Compound	Symmetry	System	Theory	Volume [Å³/atom]	expt.
Al₂Sn₃N₄	P3m1, No. 156	-	r2SCAN+rVV10	17.0	-
Mo₂Si	I4/mcm, No. 140	-	r²SCAN	14.4	-
BaCuAlAs₂	I4̄m2, No. 119	-	r²SCAN	22.1	-
CuMgCoO3	P21/m	-	r2SCAN+U	9.7	-
CoAl2	Cmmm	no spin	r²SCAN	12.8	-
Mg₃Co₉Si₁₆O₃₉(CN)F₉	P1, No. 1	-	r2SCAN+U+rVV10	13.8	-
Zn₂Sc₂S₅	I4/mmm, No. 139	-	r2SCAN+rVV10	18.9	-
ZrRu2O5	C2/c	-	r²SCAN	11.4	-
Li₂BiIO₅	P1, No. 1	-	r²SCAN	13.2	-
Lu₆CdSnO₁₂	Pcca, No. 54	-	HSE06	13.8	-
TiSe2	P-31m	-	r2SCAN+rVV10	21.6	TiSe2 (P-3m1): volume = 21.80 Å³/atom (diffraction)
GaO	P21/c	no spin	r²SCAN	15.9	-
SrBiVO₅	P1, No. 1	-	r2SCAN+rVV10	15.1	-
LuMnF₆	I4/mmm, No. 139	-	r2SCAN+U	16.7	-
Ta₂ReSi	P4₂/nbc, No. 133	-	r²SCAN	15.7	-
Ca₄ScAsS₄	P4/nmm, No. 129	-	r²SCAN	22.5	-
LuCuO₃	R3c, No. 161	-	r2SCAN+U	10.8	-
AlSi6	Amm2	-	r²SCAN	19.5	-
Ge2TcO6	Pnnm	-	HSE06	9.8	-
CsCuFe₂Se₃S	Imm2, No. 44	-	r²SCAN	24.2	-
Sc₃N	P6₃22, No. 182	-	r²SCAN	18.1	-
Gd₃Ni₂Pb	P3̄m1, No. 164	-	r²SCAN	23.9	-
Pb₈Ti₈O₂₃	Pm, No. 6	-	r2SCAN+U	13.3	-
Zn₂Sc₂O₅	P6₃/mmc, No. 194	-	r²SCAN	12.2	-
K₂CuSb	Cmcm, No. 63	non-spin-polarized	r²SCAN	32.6	-
La3NbS5	C2/m	-	r2SCAN+rVV10	23.0	-
TiRuS₃	R3c, No. 161	-	r2SCAN+rVV10	16.6	-
AlIrO₃	P2₁/c, No. 14	-	r²SCAN	9.8	-
PtCd	P4/mmm, No. 123	-	r²SCAN	17.0	-
NaPd₂Al	Fm3̄m, No. 225	-	r²SCAN	15.2	-
CoRu3	P63/mmc	-	r²SCAN	12.8	-
CaZrSe₃	P2/m, No. 10	-	r²SCAN	28.3	-